Simulation summary

With PET-OMat-S (machine-learned potential), we obtain for NiAs-type titanium arsenide (NiAs-type starting geometry) a bulk modulus of 112 GPa.
Calculations on Cl2I2MnNi [Cm] (+2.4% strain applied along the [001] axis) with rev-vdW-DF2 yield a volume of 26.0 Å³/atom.
With HSE06@PBE, we obtain for Al3As3Ga2P2 [Imm2] a computed band gap of 1.98 eV.
Calculations on AlGa2N3 [P6_3mc] with HSE06@PBE yield a computed band gap of 3.83 eV. As measured, AlGa2N3 (alloy, P63mc) has a band gap of 4.09 eV (film, photoluminescence peak).
Calculations on AgOSY [Pmm2] with DFT-PBEsol yield a transverse speed of sound in a polycrystal of 2.561 km/s and an elastic Debye temperature of 325.4 K.
With PBE+U, we obtain for NiO6Rb2Si2 [C222_1] a lattice constant a of 6.631 Å, a lattice constant b of 9.958 Å and a lattice constant c of 10.54 Å.
Calculations on Bi2Cl2OSe [P-4m2] with SevenNet-l3i5 (machine-learned potential) yield a volume of 23.6 Å³/atom.
Calculations on CN4Ti4V [Immm] (biaxially strained by +1.6% in the (001) plane) with DFT-PBEsol yield a volume of 9.4 Å³/atom.
With MACE-MPA-0 (machine-learned potential), we obtain for PdNi7 [P2/m] (+1.5% biaxial strain in the (001) plane) an energy relative to the unstrained cell of 6.365 meV/atom and a mean in-plane stress, positive in tension of 5.656 GPa.
With DFT-PBEsol, we obtain for GaIn3O6 [R3] a static dielectric constant of 13.8.
With MS2, we obtain for PtCd2 [Fm-3m] a volume of 21.3 Å³/atom.
Calculations on KF (potassium fluoride) [Fm-3m] (biaxially strained by +2.4% in the (001) plane) with GW (G0W0@LDA) yield a computed band gap of 9.96 eV. Experimentally, unstrained KF (Fm-3m) has a band gap of 10.8 eV.
With DFT-PBEsol, we obtain for Al2AsBi [R3m] a volume of 27.2 Å³/atom.
Calculations on wurtzite magnesium telluride with DFT-PBEsol yield an elastic constant C33 of 56.26 GPa, an elastic constant C44 of 9.82 GPa, a Poisson's ratio (Hill average) of 0.361, a longitudinal speed of sound in a polycrystal of 3.682 km/s, a transverse speed of sound in a polycrystal of 1.716 km/s and an elastic Debye temperature of 178.7 K.
Calculations on Pb2P2O7 (lead pyrophosphate) [P2_1/c] (biaxially strained by +4.5% in the (001) plane) with DFT-PBEsol yield a longest distance from P to its first shell of neighbours of 1.600 Å and a strain normal to the (001) plane of -0.395 %.
With TPSS, we obtain for cubic barium titanate (-2.4% strain applied along the [110] axis) (remark: doubtful: the result may have an error that comes from the set-up or the analysis) a mean electron effective mass of 0.58 m_e. Measurements on unstrained BaTiO3 (phase not stated) find an electron mass of 10 m_e (smallest effective mass, slightly oxygen-deficient).
With DFT-PBEsol, we obtain for Ge2PdPt [P2_1/m] a formation energy of -0.53 eV/atom.
Calculations on NaBiF4 (sodium bismuth fluoride) [R-3m] with PET-MAD-S 1.6 (machine-learned potential) yield a formation energy of -2.72 eV/atom.
Calculations on MoP (molybdenum phosphide) [P6_3/mmc] with TPSS yield a density of states within about 0.2 eV of the Fermi level of 0.961 states/eV per atom.
With PBE+D3(BJ), we obtain for Se (selenium) [P3_121] (biaxially strained by +3% in the (0001) plane) a strain normal to the (0001) plane of -1.565 %.
With DFT (LDA), we obtain for an ultrathin sheet of MoS4W (+6% in-plane biaxial strain) an ionization energy of 5.76 eV.
With DFT (r2SCAN), we obtain for NaNbO3 (sodium niobate) [Amm2] a volume of 12.8 Å³/atom. Experimentally, NaNbO3 (Pbcm) has a volume of 11.88 Å³/atom (diffraction).
With DFT-PBE, we obtain for CdMnTe2 [C2/m] a volume of 26.4 Å³/atom.
With HSE06@PBE, we obtain for an ultrathin sheet of BiSbSe2Te a computed band gap of 1.30 eV.